{"formula": "SO2", "sg": "P21", "case": "at 1 GPa", "xc": "HSE06+D3", "unit cell dimension a [Å]": 3.942, "unit cell dimension b [Å]": 4.305, "lattice parameter c [Å]": 6.286, "calculated density [g/cm3]": 2.042, "nearest-neighbor distance averaged over all atoms [Å]": 1.423, "minimum first-shell distance around O [Å]": 1.423, "experiment": "SO2 (phase not stated) at ambient pressure: density = 1.9 g/cm³"}
{"formula": "Ti3Co2PtSi3", "sg": "Cm", "case": "+3% uniaxial strain along [001], other dimensions held", "xc": "EV93", "density of states within about 0.2 eV of the Fermi energy [states/eV per atom]": 0.713}
{"formula": "FeIr4Mg3", "sg": "P4/mmm", "xc": "PBEsol+DMFT", "largest screened d-shell local moment in the paramagnetic phase [Bohr magnetons]": 2.602, "largest instantaneous d-shell magnetic moment [Bohr magnetons]": 2.835}
{"formula": "Li2TiF6", "sg": "P42/mnm", "case": "+1.6% biaxial strain in the (100) plane", "xc": "PET-MAD-S 1.6 (machine-learned potential)", "average volume per atom [Å^3/atom]": 11, "experiment": "unstrained Li2TiF6 (P42/mnm): volume = 10.64 Å³/atom (diffraction)"}
{"formula": "HfW3C2N2", "sg": "R-3m", "xc": "DFT (PBEsol)", "E_form [eV per atom]": -0.2}
{"formula": "Li2HgSnS2Se2", "sg": "Fmm2", "xc": "DFT (r2SCAN)", "electron effective mass [m_0]": 0.19}
{"formula": "TiSn3Se8", "case": "sheet, +0.75% uniaxial strain in its plane, at right angles to a shortest lattice vector", "xc": "r2SCAN+D3(BJ)", "E_vac − E_VBM [eV]": 6.0}
{"formula": "HfAuCuIn", "sg": "F-43m", "case": "on the lattice of HfPdCuIn", "xc": "DFT-LDA", "density of states within about 0.2 eV of the Fermi energy [states/eV per atom]": 0.316}
{"formula": "MgTi3Fe4", "sg": "R-3m", "xc": "DFT (PBEsol)", "density of states within about 0.2 eV of the Fermi energy [states/eV per atom]": 0.902, "spin polarization P close to the Fermi level [%]": -55.99, "arithmetic mean of the Voigt and Reuss shear moduli [GPa]": 83.32, "VRH Young's modulus [GPa]": 215.6, "single-crystal elastic constant C11 [GPa]": 281.7, "single-crystal elastic constant C12 [GPa]": 122.5}
{"formula": "Ni3Co2", "sg": "C2/c", "xc": "MEAM (force field)", "arithmetic mean of the Voigt and Reuss shear moduli [GPa]": 91.23, "VRH Young's modulus [GPa]": 237.8, "νH": 0.303, "speed of sound (longitudinal, polycrystalline) [km/s]": 6.042, "transverse acoustic velocity vT in polycrystalline form [km/s]": 3.211, "Debye temperature from elastic constants [K]": 479.8, "experiment": "Co0.4Ni0.6 (alloy, Fm-3m): Young's modulus = 199.07 GPa (film, electrodeposited)"}
{"formula": "VCr2CoRh4", "sg": "I4/mmm", "xc": "DFT (PBEsol)", "remark": "doubtful", "unit cell dimension a [Å]": 5.281, "lattice parameter c [Å]": 7.197, "calculated density [g/cm3]": 10.35, "nearest-neighbor distance averaged over all atoms [Å]": 2.593, "minimum first-shell distance around Rh [Å]": 2.593, "distance from rhodium to the furthest atom in its first coordination sphere [Å]": 2.641}
{"formula": "Pb2HgO2Cl2", "sg": "C2/m", "case": "-1.2% biaxial strain in the (010) plane", "xc": "rev-vdW-DF2", "median energy of optical transitions [eV]": 5.893, "E_strained − E_unstrained [meV atom⁻¹]": 1.155, "avg. in-plane stress (+ = tension) [GPa]": -0.572}